Task: estimate the r2SCAN+rVV10 result for orthorhombic CaAuC2 in Amm2, #38.
Answer: volume 14.7 Å³ per atom

Task: estimate the B1WC result for tetragonal Cd2PbZnSe4 in I-42m, #121.
Answer: calculated band gap 1.72 eV

Q: What does PBEsol+SOC give for tetragonal Cd2SiTe4 in I-42m, #121 (with the lattice vectors of Mg2SiTe4)?
A: The calculated band gap is 1.21 eV.

Q: What does PET-OMAD-S (machine-learned potential) give for rhombohedral hafnium indium carbide in R3m, #160?
A: The volume is 17.3 Å³ per atom.

Q: What does r2SCAN+SOC give for WAl3 in Pm-3m (on the lattice of TiAl3)?
A: The density of states within about 0.2 eV of the Fermi level is 0.765 states/eV per atom and the mean Fermi velocity is 3.762 10⁵ m/s.

Task: estimate the MACE-MPA-0 (machine-learned potential) result for tetragonal LiAuMoSe4 in I-4, #82.
Answer: volume 29.0 Å³ per atom

Q: What does OFR2 give for tetragonal B3As2Sb in I-4m2, #119?
A: The volume is 15.2 Å³ per atom.

Q: What does r2SCAN+rVV10 give for PdCoO2 delafossite (remark: doubtful)?
A: The Drude plasma energy (along c) is 0.255 eV.
In experiments on it, the plasma energy is 0.285 eV (single crystal, along c, 295 K, polarized reflectance).

Q: What does MS-B86bl give for trigonal CV2 in P-3m1, #164 (uniaxial strain ε = -2.4% along [11-20])?
A: The volume is 10.7 Å³ per atom.
In experiments on unstrained CV2 (Pbcn), the volume is 10.99 Å³/atom (diffraction).

Task: estimate the PBEsol+DMFT result for cubic Co4Ti3Mn in Im-3m, #229.
Answer: largest lasting moment of a d shell in the paramagnet 3.481 μB and largest instantaneous moment of a d shell 3.655 μB

Task: estimate the HSE06+D3 result for monoclinic AgNCO in P21/m, #11 (uniaxial strain ε = -4.5% along [100]).
Answer: calculated smallest direct gap 4.708 eV

Q: What does DFT-LDA give for tetragonal Ag2GaBS4 in I-4, #82?
A: The calculated smallest direct gap is 1.682 eV.